{"formula": "Li₄BeF₆ (lithium beryllium fluoride)", "sg": "Cc", "xc": "r2SCAN", "elastic shear modulus [GPa]": 20, "tensile modulus [GPa]": 52}
{"formula": "NbNiAs₂ (niobium nickel arsenide)", "sg": "Pnma", "xc": "r2SCAN", "elastic shear modulus [GPa]": 84, "tensile modulus [GPa]": 215}
{"formula": "α-MnMoO4-type CrVO₄", "sg": "C2/m", "xc": "r2SCAN+U", "elastic shear modulus [GPa]": 63, "tensile modulus [GPa]": 168}
{"formula": "CuInTeS", "sg": "I2₁2₁2₁", "xc": "r2SCAN+rVV10", "elastic shear modulus [GPa]": 23, "tensile modulus [GPa]": 61}
{"formula": "Mg-Hf-Ni compound Mg₃HfNi₈", "sg": "R3m", "xc": "r2SCAN", "elastic shear modulus [GPa]": 74, "tensile modulus [GPa]": 190}
{"formula": "TiVGaC (titanium vanadium gallium carbide)", "sg": "P3̄m1", "xc": "r2SCAN", "elastic shear modulus [GPa]": 129, "tensile modulus [GPa]": 308.5}
{"formula": "Co-Ru-Ga compound Co₃RuGa₄", "sg": "Pmmm", "xc": "r2SCAN", "elastic shear modulus [GPa]": 100, "tensile modulus [GPa]": 252}
{"formula": "Y-Ni compound Y₃Ni", "sg": "Pnma", "xc": "r2SCAN", "elastic shear modulus [GPa]": 20, "tensile modulus [GPa]": 53}
{"formula": "Ni3Sb2Te2", "sg": "Cm", "xc": "PBEsol", "elastic shear modulus [GPa]": 44, "tensile modulus [GPa]": 114.2}
{"formula": "K₃Mg₂H₇ (potassium magnesium hydride)", "sg": "I4/mmm", "xc": "r2SCAN", "elastic shear modulus [GPa]": 23, "tensile modulus [GPa]": 54}
{"formula": "ZnCr2O4", "sg": "Fd-3m", "xc": "r2SCAN", "elastic shear modulus [GPa]": 76, "tensile modulus [GPa]": 203}
{"formula": "Ca₆VO₈ (calcium vanadium oxide)", "sg": "Fm3̄m", "xc": "r2SCAN", "elastic shear modulus [GPa]": 76.8, "tensile modulus [GPa]": 189}
{"formula": "cubic GaN", "xc": "r2SCAN+rVV10", "elastic shear modulus [GPa]": 112, "tensile modulus [GPa]": 284, "measured": "GaN (F-43m): Young's modulus 293 GPa (film, Berkovich nanoindentation); GaN (P63mc): shear modulus 118 GPa"}
{"formula": "BeAl₂SiN₄", "sg": "Pc", "xc": "r2SCAN+rVV10", "elastic shear modulus [GPa]": 151, "tensile modulus [GPa]": 370}
{"formula": "Ba₅Ru₂O₁₀ (barium ruthenium oxide)", "sg": "P6₃/mmc", "xc": "r2SCAN", "elastic shear modulus [GPa]": 37, "tensile modulus [GPa]": 97}
{"formula": "Ba2AlH7", "sg": "C2/c", "xc": "r2SCAN+rVV10", "elastic shear modulus [GPa]": 20, "tensile modulus [GPa]": 51}